{"formula": "As2Te3", "sg": "P-3c1", "xc": "r2SCAN+rVV10", "bulk modulus K [GPa]": 30, "lab value": "As2Te3 (C2/m): bulk modulus 24 GPa (powder, high-pressure X-ray diffraction)"}